Computed values

Q: What does HSE06@PBE give for ordered Ga0.5Al1.5O3 (space group Pm) ((001) in-plane biaxial strain of +1.6%)?
A: The calculated band gap is 4.85 eV.
Measurements on Ga0.5Al1.5O3 (alloy, R-3c) find a band gap of 7.88 eV (film, XPS energy-loss onset).

Q: What does PET-OMat-S (machine-learned potential) give for CaMnZn (space group P4/nmm)?
A: The elastic constant C44 is 23.62 GPa, the Poisson's ratio (Hill average) is 0.269, the longitudinal speed of sound in a polycrystal is 3.781 km/s, the transverse speed of sound in a polycrystal is 2.126 km/s and the elastic Debye temperature is 253.1 K.

Q: What does PET-OMat-S (machine-learned potential) give for TaNb3VN5 (space group Cm) (-3.6% biaxial strain in the (001) plane)?
A: The energy relative to the unstrained cell is 63.82 meV/atom and the mean in-plane stress, positive in tension is -28.42 GPa.

Q: What does PBEsol give for PbAl7 (space group P4/mmm)?
A: The lowest optical phonon at the zone centre (negative if imaginary) is 64.80 cm⁻¹.

Task: estimate the r2SCAN+rVV10 result for WMo3Te8 (space group Pmm2).
Answer: volume 25.8 Å³/atom

Task: estimate the PBE result for MgZnO2 (space group P3m1) (-1% biaxial strain in the (0001) plane).
Answer: volume 12.2 Å³/atom

Task: estimate the PBEsol result for SnGeSi2O8 (space group Pm) (-1.5% biaxial strain in the (001) plane).
Answer: calculated smallest direct gap 2.513 eV

Task: estimate the r²SCAN result for an isolated sheet of ordered NbS1.5Se0.5 (ε_biax = +2.4% in plane).
Answer: calculated band gap 0.00 eV

Task: estimate the PBE result for ZB GaAs (uniaxial strain ε = +1.6% along [110]).
Answer: volume 23.9 Å³/atom
As measured, unstrained GaAs (F-43m) has a volume of 22.59 Å³/atom (diffraction).

Q: What does vdW-DF give for gamma-MgH2 (space group Pbcn) (Pbcn before structural optimization)?
A: The energy relative to the rutile structure is 4.02 meV/atom.

Q: What does PBE give for cubic TaN?
A: The formation energy is -0.84 eV/atom.
Measurements on TaN (hexagonal) find a formation enthalpy of -251 kJ/mol (298 K).

Q: What does RPBE give for LiAsO3 (space group R-3c) ((0001) in-plane biaxial strain of +1%) (remark: doubtful)?
A: The hole mass (harmonic mean over directions) is 1.622 m_e.

Q: What does PBEsol give for monoclinic Li2ZrO3 (space group C2/c)?
A: The lattice constant a is 5.332 Å, the lattice constant b is 9.021 Å, the lattice constant c is 5.366 Å, the density is 4.239 g/cm³, the mean distance to the nearest neighbour is 2.077 Å and the β of the conventional cell is 111.6 °.
Measurements on it find a = 5.427, b = 9.031, c = 5.423 Å (powder X-ray diffraction, on the paper's own axes) and a density of 4150 kg/m³, or 4.15 g/cm³ (298 K, theoretical density).

Q: What does PBE give for InGaZnO4 (space group R3m) ((0001) in-plane biaxial strain of +2.4%)?
A: The volume is 12.6 Å³/atom.

Task: estimate the optB88-vdW result for FeCoPtNi (space group Pmmm) ((010) in-plane biaxial strain of -1.6%).
Answer: magnetic moment 1.39 μB/atom
Experiment gives unstrained FeCoPtNi (alloy, Fm-3m) a saturation moment per atom of 1.452 μB (50 K, isothermal magnetization).

Q: What does rigid-ion Morse (force field) give for Ba3Ti2SnO9 (space group Cmm2) (+2.4% axial strain along [010] at fixed cross-section) (remark: doubtful)?
A: The energy relative to the unstrained cell is 6.790 meV/atom and the uniaxial stress, positive in tension is 6.669 GPa.